compound & space group & case & functional & remark & result & measured \\
\hline
Mo$_3$VS$_4$Te$_4$ & #44 & neutral molybdenum vacancy (4-fold site), 24-atom host supercell, chemical potentials taken from the elemental phases & PET-MAD-S 1.6 (machine-learned potential) & doubtful: it includes the strain energy of another functional's geometry & defect formation energy 4.0 eV & - \\
Ti2PdSi2 & P4/mbm & neutral Si vacancy, 30-atom cell & MS-B86bl & - & density of states within about 0.4 eV of the Fermi level 0.628 states/eV per atom & - \\
(11$\bar{2}$0) La$_2$Au$_6$Al surface & #164 & film 12.5 angstroms in thickness & DFT-HSE06 & - & calculated band gap 0.0 eV & - \\
Nb$_6$WPd & #139 & - & DFT-PBEsol & without LO-TO splitting & top optical phonon 240 cm⁻¹ & - \\
Ga2AlBAs4 & R3m & neutral Al vacancy, 72-atom cell, from the pure elements & DFT-HSE06 & doubtful: it includes the strain energy of another functional's geometry & defect formation energy 4.0 eV & - \\
HfGeO4 & C2/c & Na substituting for Hf, 1 in 4 & DFT-PBEsol & doubtful: it relaxed to a cell whose proportions differ from the given one's by over 8% & net spin moment of the cell 3 μB; largest spin moment on one atom 0.458 μB & - \\
(110) MgAg$_8$Sn$_2$ surface & #12 & film 7.9 angstroms in thickness & HSEsol & - & work function 4.2 eV & - \\
ordered CuInS$_{1.5}$Te$_{0.5}$ & #5 & cadmium incorporated on the copper sublattice, substituted fraction x = 1/8 & DFT-r2SCAN & - & substitution energy 0.4 eV & - \\
(110) InSn$_2$Sb surface & #122 & film 7.0 angstroms in thickness & DFT (LDA) & - & density of states within about 0.2 eV of the Fermi level 0.239 states/eV per atom & - \\
(010) LaNiAu$_2$ surface & #63 & film 14.6 angstroms in thickness & DFT-PBEsol & - & surface energy 1.2 J/m² & - \\
LaRuSn & #12 & neutral interstitial ruthenium, periodic cell with 36 atoms & DFT-r2SCAN & - & largest shift of a host atom 0.376 Å & - \\
orthorhombic AgCNS & - & tin incorporated on the sulfur sublattice, substituted fraction x = 1/8 & PBEsol+D3 & doubtful: it includes the strain energy of another functional's geometry & substitution energy 2.3 eV & - \\
(100) La$_4$Ag$_2$O surface & #139 & film 12.4 angstroms in thickness & DFT-PBEsol & - & work function 2.6 eV & - \\
ordered Ta$_{0.5}$Nb$_{0.5}$P & #5 & titanium incorporated on the tantalum sublattice (site 2 of 2), 16.7% Ti-doped & DFT-r2SCAN & - & lattice constant a 4.709 Å; lattice constant b 11.43 Å; lattice constant c 7.442 Å; mean distance from the doped site to its 6 nearest neighbours 2.520 Å; change in volume per atom -0.116 % & - \\
(010) AgBi$_2$S$_3$Cl surface & #11 & film 4.0 angstroms in thickness & DFT-PBEsol & - & electron affinity 3.9 eV & - \\
Pb$_3$CdSSe$_3$ & - & neutral selenium-on-sulfur antisite defect in a sheet, periodic cell with 32 atoms & DFT-r2SCAN & doubtful & ionization potential 4.7 eV & - \\
ordered YIn$_{0.5}$Al$_{0.5}$N$_2$ & #6 & - & DFT-HSE06 & - & calculated widest gap near the Fermi level 1.985 eV; calculated gap between filled and empty levels 1.985 eV & - \\
(010) KTaO$_3$ surface & #15 & film 10.6 angstroms in thickness & r2SCAN+D3(BJ)-ATM & doubtful: it includes the strain energy of another functional's geometry & surface energy 0.8 J/m² & - \\
delafossite CuGaO2 & R-3m & S substituting for O, 3.12% S & DFT-HSE06 & - & calculated widest gap near the Fermi level 2.410 eV; calculated gap between filled and empty levels 2.410 eV & undoped CuGaO2 (R-3m): band gap 2.55 eV (powder, optical absorption) \\
TiSn$_3$S$_7$Se & #6 & - & rev-vdW-DF2 & - & density of states within about 0.4 eV of the Fermi level 0.144 states/eV per atom & - \\
RhSn & #164 & cobalt incorporated on the rhodium sublattice, substituted fraction x = 1/18 & DFT-HSE06 & - & substitution energy 1.8 eV & - \\
(010) Hg$_3$Se$_2$Te surface & #9 & film 13.3 angstroms in thickness & r2SCAN+D4+SOC & doubtful: it includes the strain energy of another functional's geometry & surface energy 0.2 J/m² & - \\
(001) Hf$_2$RuAu$_6$ surface & #12 & film 12.4 angstroms in thickness & PET-OMat-S (machine-learned potential) & - & surface energy 1.3 J/m² & - \\
CoNi2Al2 & - & (001) film, about 7 Å thick (on the ordered crystal's own axes) & DFT-PBEsol & - & lattice constant a 2.797 Å; mean distance to the nearest neighbour 2.416 Å; height between the outermost atoms 5.663 Å & - \\